First-principles data

Cu2ZnSnSSe3 (Cm, #8), +2% biaxial strain in the (001) plane by PBEsol => volume 22 Å³/atom
ZrTe2 (Cmce, #64) by r²SCAN+D3(BJ) => volume 32 Å³/atom
PbSO4 (Pmn21) by PBE => bulk modulus 31 GPa; vs expt.: PbSO4 (Pnma): bulk modulus = 59 GPa (synchrotron X-ray diffraction in a diamond anvil cell)
YSc2N3 (P-3m1, #164) by revPBE => lowest optical phonon at the zone centre (negative if imaginary) 140.5 cm⁻¹